compound; space group; functional; result; observed
AsLiNiO₄; Cmcm, No. 63; r2SCAN+U; formation energy from the elements -1.69 eV/atom; -
CsGdS₂; P6₃/mmc, No. 194; DFT (PBE); cell volume per atom 30.1 A^3/atom; volume = 29.35 Å³/atom (293 K, diffraction)
Li₃Mg₂Si; P6₃/mmc, No. 194; DFT (PBE); "mass density 1.56 g cm⁻³; decomposition energy (negative if stable) 62 meV atom⁻¹; cohesive energy 2.20 eV/atom; DOS at the Fermi level 0.28 per eV per atom"; -
AlB₂O₆Rh; R3̄, No. 148; r2SCAN+rVV10; net magnetization 0.00 μB per atom; -
Ca₃F₁₂Na₂V₂; Cm, No. 8; r2SCAN+U; formation energy from the elements -3.56 eV/atom; -
Fe4Pt; I4/m; r2SCAN meta-GGA; K_0 197 GPa; -
Al₂MgTe₄; I4̄, No. 82; HSE06 hybrid DFT; computed E_gap 2.93 eV; -
BaHf₂O₆Sr; Pmc2₁, No. 26; HSE06 hybrid DFT; computed min. direct gap 5.44 eV; -